First-principles data

LDA gives Al₄Pt₃Ni₃Co₂ (space group Pm) an electronic DOS in a window of about ±0.4 eV centered on the Fermi energy of 0.837 states/eV per atom, a near-EF spin polarization of -26.04 % and a largest single-site spin moment (m_max) of 1.076 μB.

PBEsol gives tetragonal spinel V₂ZnO₄ (ε_biax = +3% in the (100) plane, all other strains zero) an electronic DOS in a window of about ±0.4 eV centered on the Fermi energy of 0.675 states/eV per atom, a largest single-site spin moment (m_max) of 1.619 μB, a ΔE vs. the undeformed cell of 23.06 meV/atom and a direction-averaged in-plane stress σip (positive for tension) of 11.65 GPa. In the lab, unstrained V2ZnO4 (I41/amd) shows an ordered moment of 0.65 μB (for V, 1.8 K, neutron powder diffraction).

GFN1-xTB (tight binding) gives Mo₃NbSe₇Te (space group P3m1) an electronic DOS in a window of about ±0.4 eV centered on the Fermi energy of 0.364 states/eV per atom.

LDA predicts that Ni₄Zr₂HfGe₂Si₂ (space group Immm) has an electronic DOS in a window of about ±0.4 eV centered on the Fermi energy of 0.410 states/eV per atom.

vdW-DF predicts that Co₃FeTi₁₂ (space group C2/m) has an electronic DOS in a window of about ±0.4 eV centered on the Fermi energy of 1.241 states/eV per atom.

r²SCAN predicts that Ni₁₂Zr₂Si₇ (space group P3̄) (under biaxial strain of -1.2% in the (112̄0) plane) has an electronic DOS in a window of about ±0.4 eV centered on the Fermi energy of 0.489 states/eV per atom, a ΔE vs. the undeformed cell of 3.357 meV/atom and a direction-averaged in-plane stress σip (positive for tension) of -3.629 GPa.

MS-PBEl gives NbTaCN (space group P1̄) an electronic DOS in a window of about ±0.4 eV centered on the Fermi energy of 0.294 states/eV per atom.

PBEsol predicts that CdAl₅Ag₉ (space group R3) has an electronic DOS in a window of about ±0.4 eV centered on the Fermi energy of 0.307 states/eV per atom.

AM05 predicts that Ni₄S (space group P4̄2₁c) has an electronic DOS in a window of about ±0.4 eV centered on the Fermi energy of 1.011 states/eV per atom.

rev-vdW-DF2 gives ordered TaW₀.₅Mo₀.₅Se₄ (space group P6̄m2) (uniaxially strained by -1.6% along [112̄0]) an electronic DOS in a window of about ±0.4 eV centered on the Fermi energy of 0.383 states/eV per atom, a ΔE vs. the undeformed cell of 2.817 meV/atom and an axial stress under uniaxial loading (tensile positive) of -2.578 GPa.

vdW-DF-C09 predicts that Ti2TaNbCo4Al4 (space group Cm) has an electronic DOS in a window of about ±0.4 eV centered on the Fermi energy of 0.687 states/eV per atom.

r²SCAN gives SrCd2YTe4 (space group P2/m) (remark: doubtful: the average over energy may be far from the value at the Fermi level itself, and can even change the other way) an electronic DOS in a window of about ±0.4 eV centered on the Fermi energy of 0.364 states/eV per atom.

PBEsol predicts that Au₃CuNi₂Pt₆Ir₄ (space group P1) has an electronic DOS in a window of about ±0.4 eV centered on the Fermi energy of 1.178 states/eV per atom.

LDA predicts that Ni₂La₃S₆ (space group I4/mmm) (under biaxial strain of -1.2% in the (001) plane) has an electronic DOS in a window of about ±0.4 eV centered on the Fermi energy of 0.610 states/eV per atom.

PBEsol gives Ga₄RhRu₅Mn₂ (space group Cm) (ε_biax = +3% in the (010) plane, all other strains zero) (remark: not the ground state) an electronic DOS in a window of about ±0.4 eV centered on the Fermi energy of 0.669 states/eV per atom, a near-EF spin polarization of 26.32 %, a largest single-site spin moment (m_max) of 2.935 μB, a ΔE vs. the undeformed cell of 35.62 meV/atom and a direction-averaged in-plane stress σip (positive for tension) of 13.36 GPa.

HSE12 gives Mn₆C₂O (space group P4̄2₁m) an electronic DOS in a window of about ±0.4 eV centered on the Fermi energy of 0.261 states/eV per atom, a near-EF spin polarization of -32.70 % and a largest single-site spin moment (m_max) of 3.825 μB.

LDA+SOC gives Ag₃GeS₄ (space group Pmn2₁) an electronic DOS in a window of about ±0.4 eV centered on the Fermi energy of 0.589 states/eV per atom.

N12 predicts that ordered WMo₂Al₀.₅Ga₀.₅ (space group P1̄) (P1̄ site ordering) has an electronic DOS in a window of about ±0.4 eV centered on the Fermi energy of 0.454 states/eV per atom.

r²SCAN gives Ni₂Np (space group R3̄m) (uniaxially strained by +1.5% along [0001]) an electronic DOS in a window of about ±0.4 eV centered on the Fermi energy of 1.138 states/eV per atom, a ΔE vs. the undeformed cell of 1.861 meV/atom and an axial stress under uniaxial loading (tensile positive) of 2.697 GPa.

rev-vdW-DF2 gives TiW₃S₈ (space group P6̄m2) an electronic DOS in a window of about ±0.4 eV centered on the Fermi energy of 0.152 states/eV per atom.

r²SCAN predicts that Lu₂AsTe (space group P6̄m2) has an electronic DOS in a window of about ±0.4 eV centered on the Fermi energy of 0.383 states/eV per atom and a total-energy difference E − E(ordered P63/mmc) of 112.7 meV/atom.

BLYP gives Ba2CoCuN2 (space group Pmmm) (on the lattice of Ca2CoCuN2) an electronic DOS in a window of about ±0.4 eV centered on the Fermi energy of 0.540 states/eV per atom.

r²SCAN+rVV10 gives P₂SeS₂O₂ (space group C2/c) an electronic DOS in a window of about ±0.4 eV centered on the Fermi energy of 0.207 states/eV per atom.

SCAN+rVV10 gives Cr6FePt5 (space group Immm) (remark: doubtful) an electronic DOS in a window of about ±0.4 eV centered on the Fermi energy of 0.589 states/eV per atom, a near-EF spin polarization of 24.16 % and a largest single-site spin moment (m_max) of 2.799 μB.